Computed values

r2SCAN predicts that CaMnCl6 (R-3, no. 148) has a magnetization M of 0.38 μ_B/atom.
r2SCAN predicts that Ti3NiTe6 (R-3, no. 148) has a bulk modulus of 53 GPa.
LDA predicts that ordered Cd0.2Hg0.2Zn0.6Se (R3m, no. 160) has a formation energy from the elements of -0.47 eV/atom.
PBEsol gives hexagonal iron germanide ([0001] axis strained uniaxially by -1.5%) an average volume per atom of 13.7 Å³ per atom. Measurements on unstrained FeGe (P213) find a volume of 12.89 Å³/atom (diffraction).
GW (G0W0 from PBE) gives MnFe (Pm-3m, no. 221) a calculated E_g of 0.00 eV.
rVV10 gives C16H10ZnN4S4 (C2, no. 5) a hole effective mass m_h* harmonically averaged over directions of 4.196 m_e.
PET-OMAD-S (machine-learned potential) predicts that Sn3Si6C (Imm2, no. 44) (remark: without LO-TO splitting) has a top zone-centre optical mode of 491 1/cm.
PBEsol predicts that MnFeNi4Ga2 (P4/mmm, no. 123) (uniaxial [001] strain of +3%, laterally clamped) has a magnetization M of 0.92 μ_B/atom.
PBEsol gives SrCuIn3 (I4mm, no. 107) a lowest zone-center optical phonon frequency (negative if imaginary) of 61.62 1/cm.
MS0 gives Hg3S2Se (P63mc) (+3% biaxial strain in the (0001) plane, other dimensions held) an E_strain of 16.85 meV atom⁻¹ and an avg. in-plane stress (+ = tension) of 3.220 GPa.
PBEsol gives Co4Au (I4/m, no. 87) (alternating spin-up and spin-down (001) planes) a calculated E_g of 0.00 eV.
PBEsol gives UAu2 (Cmmm, no. 65) ((001)-plane biaxial strain: +2%) a magnetization M of 0.00 μ_B/atom.
N12 gives Cs2PoI6 (Fm-3m, no. 225) a formation energy from the elements of -0.87 eV/atom.
HSE06 predicts that ordered ZrAuAl0.25Ga0.75 (P-43m, no. 215) ([001] axis strained uniaxially by +2%) has a ρ_calc of 9.334 g cm⁻³, an average distance from each atom to its closest neighbor of 2.711 Å, a minimum distance from Zr to its nearest neighbors of 2.711 Å, a maximum distance from Zr to its first-shell neighbors of 2.736 Å and a mean transverse normal strain of -0.678 %.
PBEsol predicts that Mg4Ni3In (P4/mmm, no. 123) has a near-Fermi-level density of states (DOS, window half-width ≈ 0.2 eV) of 0.456 states/eV per atom.
HSE06 predicts that CaTiAs2O8 (C2/m) has an average distance from the As site to its 4 nearest neighbors of 1.689 Å.
r2SCAN+rVV10 predicts that SnReS4 (C2/m) has an average volume per atom of 21.4 Å³ per atom.
M05-2X gives Tl3Na6SbAs2O12 (I222, no. 23) a calculated minimum direct band gap of 6.702 eV.
LDA predicts that TiAsSe4 (P2/m, no. 10) (constrained to the TiAsS4 lattice) has a calculated E_g of 0.00 eV.
SevenNet-l3i5+D3(BJ) (machine-learned potential) gives Hf3GeO8 (I-42m, no. 121) an average volume per atom of 10.8 Å³ per atom.
MACE-MPA-0 (machine-learned potential) gives SrCaTiO4 (Cmcm, no. 63) (remark: without LO-TO splitting) a top zone-centre optical mode of 820 1/cm.
MACE-MPA-0 (machine-learned potential) gives InPb2 (I4/mmm, no. 139) (remark: without LO-TO splitting) a top zone-centre optical mode of 75 1/cm.
PET-MAD-S 1.6 (machine-learned potential) gives Ag2HgSiSTe3 (Cm, no. 8) a bulk modulus of 28 GPa.
PBEsol gives diiron boride (I4/mcm, no. 140) (spiral magnetic structure, 120° turn angle) a near-Fermi-level density of states (DOS, window half-width ≈ 0.4 eV) of 1.182 states/eV per atom, a maximum site-projected spin moment of 1.206 μB and a ΔE vs. the FM-start solution of 91.43 meV per Fe atom. Experiment gives Fe2B (tetragonal CuAl2-type, I4/mcm) an ordered moment of 1.9 μB (for Fe).
PBEsol predicts that VMnFeMg (P4_2/mmc, no. 131) (remark: doubtful) has a magnetization M of 0.50 μ_B/atom.
TASK gives ordered Sb2S0.5Se1.5Te (R3m, no. 160) ((0001)-plane biaxial strain: -2%) a calculated minimum direct band gap of 0.788 eV.
vdW-DF-cx predicts that TiWSe4 (P2/m, no. 10) (constrained to the HfWSe4 lattice) has a near-Fermi-level density of states (DOS, window half-width ≈ 0.2 eV) of 0.687 states/eV per atom.
BLYP predicts that LiLuRhSb (F-43m, no. 216) has an average volume per atom of 18.7 Å³ per atom.
r2SCAN predicts that Li3ScAs2 (P-3m1) has a formation energy from the elements of -1.07 eV/atom.
HSE06 predicts that Rb2NaNF6 (Fm-3m, no. 225) has a calculated minimum direct band gap of 4.342 eV and a hole effective mass m_h* harmonically averaged over directions of 6.296 m_e.
r2SCAN+D3(BJ) predicts that oxygen (I4/mmm, no. 139) (4 GPa, relaxed from I4/mmm) has a unit-cell edge length a of 2.310 Å, a unit-cell edge length c of 7.064 Å and a ρ_calc of 2.820 g cm⁻³. Measurements on O2 (γ, Pm-3n) at ambient pressure find a density of 1.34 g/cm³ (crystallographic).
PET-OMat-S (machine-learned potential) gives Ca2Ni4AgBi3 (P-4m2, no. 115) an average volume per atom of 21.1 Å³ per atom.